r2SCAN predicts that Ni3ZrS4 (Pm-3n) has a density of 5.36 g cm⁻³, an energy above the convex hull of competing phases of 176 meV/atom, a cohesive energy of the solid of 4.70 eV/atom and a DOS at EF of 0.39 per eV per atom. As measured, TlAgTe (Pnma) has a formation enthalpy of -62.8 kJ/mol (298 K, EMF). r2SCAN predicts that tetragonal TlAgTe (P4/nmm, #129) has a ΔEf of -0.3 eV/atom.